Simulation summary

With MACE-MPA-0 (machine-learned potential), we obtain for C2Ge5Si5 in No. 156 a bulk modulus of 86 GPa. Calculations on WO3 in P4/nmm with DFT-PBEsol yield a lattice constant a of 5.338 Å, a lattice constant c of 3.914 Å, a density of 6.905 g/cm³, a mean distance to the nearest neighbour of 1.837 Å and a shortest distance from W to another atom of 1.772 Å. Experiment gives it a = 5.303, c = 3.935 Å (diffraction). Experiment gives WO3 (P21/c) a density of 7.16 g/cm³. With GFN1-xTB (tight binding), we obtain for Co2Ni3Si10 in No. 71 a volume of 14.3 Å³ per atom. Calculations on CoAg in Pm-3m with DFT-PBE yield a net moment of 0.87 μB per atom. Calculations on W2CoPt in No. 25 with SCAN yield a density of states within about 0.2 eV of the Fermi level of 0.503 states/eV per atom and a mean Fermi velocity of 5.008 10⁵ m/s. Calculations on hexagonal boron nitride with DFT (LDA) yield a calculated smallest direct gap of 3.399 eV. Measurements on BN (hexagonal (h-BN), P63/mmc) find a smallest direct gap of 6.45 eV (film, doped, 300 K, photocurrent excitation spectroscopy). With GFN1-xTB (tight binding), we obtain for In4GaAlN6 in No. 156 (+2% uniaxial strain along [11-20]) an energy relative to the unstrained cell of 1.779 meV/atom and a uniaxial stress, positive in tension of 1.811 GPa. With DFT (LDA), we obtain for TaWN2 in P-3m1 a density of states within about 0.2 eV of the Fermi level of 0.409 states/eV per atom and a mean Fermi velocity of 6.016 10⁵ m/s.